DFT results

formula  space group  case  method  remark  result  measured
FeInF₆  No. 148  -  r²SCANh  not the ground state  calculated energy gap 4.31 eV  -
BaSiSe₃  No. 12  -  DFT-PBEsol  -  formation energy -1.13 eV/atom  -
Sr₄PBiO  No. 107  -  HSEsol  -  calculated energy gap 1.65 eV  -
In₃AlAs₂Sb₂  No. 35  -  SevenNet-l3i5 (machine-learned potential)  -  arithmetic mean of the Voigt and Reuss shear moduli 18.04 GPa; VRH-averaged elastic modulus E 47.76 GPa; ν_VRH 0.324; Vickers hardness H_V from an empirical formula 2.724 GPa; longitudinal sound speed in the polycrystalline material 3.690 km s⁻¹; v_t (polycrystal) 1.883 km s⁻¹  -
K2O  P42/mnm  -  DFT-r2SCAN  -  volume 25.7 Å3/atom  K2O (Fm-3m): volume = 22.22 Å³/atom (diffraction)
Mg₂Zn₃O₅  No. 119  -  DFT-PBEsol  -  formation energy -1.96 eV/atom  -
VCr₂  No. 139  -  DFT-r2SCAN  without LO-TO splitting  top zone-centre optical mode 367 cm⁻¹  -
SrAl4S7  C2/c  +2% uniaxial strain along [010]  DFT-r2SCAN  -  lattice parameter a 16.36 angstrom; unit cell dimension b 11.11 angstrom; cell parameter along the c axis 6.800 angstrom; mass per unit volume 2.354 g/cm³; average distance from each atom to its closest neighbor 2.295 angstrom; shortest center-to-vertex distance in the Sr coordination polyhedron 2.943 angstrom  -
Ag₂GeSeTe₂  No. 36  -  DFT-r2SCAN  -  mass per unit volume 5.861 g/cm³; average distance from each atom to its closest neighbor 2.560 angstrom; lattice parameter a 13.26 angstrom; unit cell dimension b 7.536 angstrom; cell parameter along the c axis 7.062 angstrom; mean distance between the germanium site and the 4 closest atoms 2.529 angstrom  -
TiPt₂  No. 139  using the HfPt₂ cell parameters  DFT-r2SCAN  -  average distance from each atom to its closest neighbor 2.742 angstrom; mean distance between the titanium site and the 10 closest atoms 2.828 angstrom  -
ZrTiMo2Si2  P4mm  -  DFT-PBEsol  -  volume 16.0 Å3/atom  -
HfZrPtTe₆  No. 156  -  r²SCAN-L  -  density of electronic states g(E) within roughly 0.2 eV on either side of the Fermi level 0.238 states/eV per atom  -
CdZn₅S₃Te₃  No. 156  -  DFT-PBEsol  -  bulk modulus B 56 GPa  -
TiAl₅  No. 38  -  SOGGA11  -  volume 16.9 Å3/atom  -
Cs₂K₂ZnP₂  No. 166  -  DFT-HSE06  without LO-TO splitting  top zone-centre optical mode 405 cm⁻¹  -
rutile tin(IV) oxide  -  (110)-plane biaxial strain: -2%  mBEEF  -  calculated lowest direct band-gap energy E_dir 2.086 eV  unstrained SnO2 (rutile, P42/mnm): band gap = 3.8 eV (powder, UV-vis-NIR diffuse reflectance)
Sc₂AsPSe₈  No. 5  -  vdW-DF3-opt2  -  volume 25.0 Å3/atom  -
gadolinium nickelate (GdNiO₃)  No. 167  -  PBEsol+SOC  -  density of electronic states g(E) within roughly 0.2 eV on either side of the Fermi level 0.376 states/eV per atom; max. atomic spin moment m_s 6.742 μ_B; maximum on-site orbital magnetic moment (absolute value) 0.020 μ_B  -
Sc₂O₂IBr  No. 12  -  MACE-MPA-0+D3(BJ) (machine-learned potential)  doubtful: the cell and its end members may not have kept one structure  ΔH_mix relative to ScOI (C2/m) and ScOBr (C2/m) 9.127 meV/atom  -
Ca₂Sn₄SeS₅  No. 65  -  HISS  doubtful: the cell and its end members may not have kept one structure  ΔH_mix relative to CaSn₂S₃ (I4/mmm) and CaSn₂Se₃ (I4/mmm) 14.71 meV/atom  -
Hg₃ZnS₄  No. 121  -  r²SCAN+D3(BJ)+SOC  -  formation energy -0.47 eV/atom  -
Mg₄MnSe₂Te₃  No. 44  -  HSEsol  not the ground state  net magnetic moment μ 0.50 μ_B/atom  -
Ba4PN  P2/m  -  HSE03+SOC  -  calculated energy gap 0.00 eV  -
Cu₃Sc₃SiSe₈  No. 81  -  WC  -  electron effective mass m* 0.53 m₀  -
InGa₅Sb₆  No. 25  -  DFT-r2SCAN  -  lowest q = 0 optical phonon frequency ν_opt (minus sign if imaginary) 39.48 cm⁻¹; Tr(κ_L)/3 at 300 K 17.18 W/(m K); lattice thermal conductivity (κ_xx + κ_yy + κ_zz)/3 at 300 K with one isotope per element 17.40 W/(m K)  -
AlSe  P63/mmc  -  HSE12s  -  density of electronic states g(E) within roughly 0.2 eV on either side of the Fermi level 0.445 states/eV per atom; ⟨v_F⟩ 6.661 10⁵ m/s  -
CdHgTe2  I-42d  -  HISS  -  calculated energy gap 1.00 eV  -
GaBNSb  Pmc21  -  DFT-PBEsol  without LO-TO splitting  top zone-centre optical mode 1161 cm⁻¹  -
Ti3Pd5  P4/mmm  -1.6% biaxial strain in the (110) plane  DFT-PBEsol  -  density of electronic states g(E) within roughly 0.2 eV on either side of the Fermi level 0.626 states/eV per atom; strain energy per atom 8.863 meV/atom; direction-averaged in-plane stress σ_ip (positive for tension) -6.217 GPa  -
half-Heusler HfIrSb  -  -  RPA@r²SCAN  -  formation energy -0.97 eV/atom  -
CsNaCdS₂  No. 119  -  DFT-r2SCAN  -  hole effective mass (harmonic mean over directions) 0.937 m₀  -
YNi3Ag2  P6/mmm  -  SevenNet-l3i5 (machine-learned potential)  -  lowest q = 0 optical phonon frequency ν_opt (minus sign if imaginary) -49.11 cm⁻¹  -